Calculated properties

At the r2SCAN level, MgTe (Fm-3m) (no spin) shows a formation enthalpy of -0.99 eV atom⁻¹. Measurements on MgTe (wurtzite, P63mc) find a formation enthalpy of -209.3 kJ/mol (298 K). According to r2SCAN+rVV10, Au2VSb (#12) has a formation enthalpy of -0.06 eV atom⁻¹. At the r2SCAN+U level, Cu2CdO4 (#227) shows a spin-spiral energy gain over the lowest collinear state of 0.4 meV per magnetic atom. At the r2SCAN+rVV10 level, chromium sesquiselenide (#60) shows a maximum local moment m_max of 2.94 μB, a magnetization of 0.73 T and a min(E_non-FM) − EFM of 22.5 meV per magnetic atom. When Cr2Se3 (R-3) is measured, the ordered moment is 2.6 μB (for Cr, 6.5 K, quoted from the magnetic structure study of Adachi et al.).